CdZn4SeTe4 [Imm2] by LDA → volume 27.1 Å³/atom
RuCo2GeSi2 [Amm2], uniaxially strained by -1% along [001] by PBEsol → spin polarisation near the Fermi level -27.31 %, largest spin moment on one atom 0.663 μB, energy relative to the unstrained cell 0.713 meV/atom, uniaxial stress, positive in tension -1.628 GPa
In3TeS2 [P-3m1], on the lattice of Bi3TeS2 by r²SCAN+D3(BJ) → mean distance to the nearest neighbour 2.806 Å, mean distance from the In site to its first shell of neighbours 2.917 Å
C3H5AuClN [P21/m] by r²SCAN+rVV10 (remark: doubtful: it includes the strain energy of another functional's geometry) → energy of formation -0.14 eV/atom
CuSn6Sb2 [P-62m] by r2SCAN (remark: doubtful) → density of states within about 0.2 eV of the Fermi level 0.432 states/eV per atom
Cd7Al [Fm-3m] by r2SCAN → calculated band gap 0.00 eV
Mn3Co5 [Pmm2] by PBEsol → longest distance from Co to its first shell of neighbours 2.453 Å
SrCrSi4O10 [P4/ncc] by r2SCAN → elastic constant C44 23.16 GPa, largest spin moment on one atom 3.182 μB, Poisson's ratio (Hill average) 0.329, longitudinal speed of sound in a polycrystal 6.921 km/s, transverse speed of sound in a polycrystal 3.494 km/s, elastic Debye temperature 488.8 K
Ta2Ni3PdAu2 [C222] by HSE06 → density of states within about 0.4 eV of the Fermi level 0.579 states/eV per atom
Ta2Nb7 [C2/m], at 4 GPa by HSE06 → density of states within about 0.2 eV of the Fermi level 1.105 states/eV per atom
TiNb5Ge3 [R3] by HSE06 (remark: doubtful: it includes the strain energy of another functional's geometry) → energy of formation -0.08 eV/atom
ordered Rb0.5K0.5P3 [I422] by MGGAC → mean electron mass 0.71 m_e
Zn4S2SeTe [Pm], -1.6% biaxial strain parallel to (001) by PBEsol → mean electron mass 0.15 m_e
C5H3I2N [Fmm2] by r²SCAN+D3(BJ) → volume 16.1 Å³/atom; vs observed: volume 16.30 Å³/atom (148 K, diffraction)
BaPb2Te3 [P-3m1] by LDA → elastic constant C13 36.63 GPa, elastic constant C33 63.43 GPa, elastic constant C44 40.33 GPa, Poisson's ratio (Hill average) 0.277, longitudinal speed of sound in a polycrystal 3.200 km/s, transverse speed of sound in a polycrystal 1.778 km/s
CaBe2Ge2-type UCo2P2 by LDA → energy of formation -0.90 eV/atom
ZrFeCo4 [F-43m] by EAM (force field) → longitudinal speed of sound in a polycrystal 5.865 km/s, transverse speed of sound in a polycrystal 2.920 km/s, elastic Debye temperature 419.8 K
CoPtNi2Si4 [Amm2], Amm2 atomic arrangement with 50% mixed pairs by HSE06 (remark: doubtful: it includes the strain energy of another functional's geometry) → energy relative to the I4mm order with 100% unlike pairs -24.46 meV/atom
CsGeTaS5 [P-1], +2.4% biaxial strain in the (001) plane by PBEsol (remark: doubtful) → hole mass (harmonic mean over directions) 1.268 m_e
GeTiO3 [P4mm], at a pressure of 12 GPa by HSEsol → mean electron mass 0.35 m_e
YScTi2V2Ir4 [C222], -3% biaxial strain parallel to (001) by MVS → density of states within about 0.2 eV of the Fermi level 0.606 states/eV per atom
InGa6P7 [R3m] by MACE-MPA-0 (machine-learned potential) (remark: without LO-TO splitting) → top optical phonon 365 cm-1
LaLuSc2Se6 [P3m1], -1.5% uniaxial strain along [1-100] by PBEsol → lattice constant a 4.371 Å, lattice constant c 14.67 Å, density 5.901 g/cm³, mean distance to the nearest neighbour 2.748 Å, shortest distance from La to its first shell of neighbours 2.850 Å, longest distance from La to its first shell of neighbours 3.358 Å
Cs2MnF5 [P4/mmm] by HSE06 (remark: not the ground state) → calculated band gap 3.21 eV